| Crystal | Space group | Case | Method | Remark | Result | measured |
|---|---|---|---|---|---|---|
| TiSe2 | - | sheet, two layers, parallel, Se over a deeper Se | r²SCAN+D3(BJ) | - | calculated electronic band gap 0.00 eV | - |
| cubic antiperovskite Sr3SnO | - | - | PBE+D3 | - | volume 27.4 Å3/atom | - |
| AlGaCO | R3m | 2 + 2 superlattice | GGA-PBEsol | - | ΔHf -0.77 eV/atom | - |
| BiSbSeTe2 | - | freestanding sheet, double layer, interlayer rotation 180°, Te at the Sb top site | r²SCAN+rVV10 | - | calculated electronic band gap 0.65 eV | - |
| Rh | - | - | GGA-PBEsol | - | density of electronic states g(E) within roughly 0.4 eV on either side of the Fermi level 1.340 states/eV per atom; direction-averaged ωp 10.22 eV; bulk resistivity × MFP, directional mean 3.220 10⁻¹⁶ Ω m² | plasma energy 5.19 eV (from infrared Drude fit, optical); Rh (Fm-3m): product of resistivity and mean free path 4.5 10⁻¹⁶ Ω m² (film, by Fuchs' model, Fuchs-Sondheimer fit of resistivity against thickness) |
| zirconium niobium titanium germanide (ZrNbTi2Ge4) | P2/m, monoclinic | 2:2 superlattice | GGA-PBEsol | - | density of electronic states g(E) within roughly 0.4 eV on either side of the Fermi level 0.524 states/eV per atom | - |
| InGaAl4P2As4 | Pmm2, orthorhombic | 2:2 superlattice | GGA-PBE | - | average nearest-neighbor distance around In (CN = 4) 2.598 Å | - |
| PdCoGeSi | Pm, monoclinic | - | GGA-PBEsol | - | density of electronic states g(E) within roughly 0.4 eV on either side of the Fermi level 0.378 states/eV per atom | - |
| MoVS2Se2 | P3m1, trigonal | - | LAK | - | calculated electronic band gap 0.00 eV | - |
| ScSbTe3 | - | freestanding sheet, double layer, interlayer rotation 180°, Te at the Sb top site | r²SCAN+D3(BJ) | doubtful: the gap is so narrow that the bands may be crossed or inverted | calculated electronic band gap 0.04 eV | - |
| ordered W0.5Mo0.5PSb0.5As0.5 | Pm, monoclinic | 2:2 superlattice | r²SCAN | - | ΔHf -0.15 eV/atom | - |
| PbGeSe2Te | - | sheet | LDA | doubtful: it includes the strain energy of another functional's geometry | ΔHf -0.01 eV/atom | - |
| BaSrHfSnO6 | R-3m | 2 + 2 superlattice | r²SCAN | - | volume 14.0 Å3/atom | - |
| lead bromide (PbBr2) | - | freestanding sheet | optB88-vdW | - | CBM depth below vacuum 4.34 eV | - |
| InSbSe2Te | - | sheet | PBE+D4+SOC | doubtful | ionisation energy 5.56 eV | - |
| Bi2ScAlO6 | R3 | 2 + 2 superlattice | GGA-PBEsol | - | ΔHf -2.32 eV/atom | - |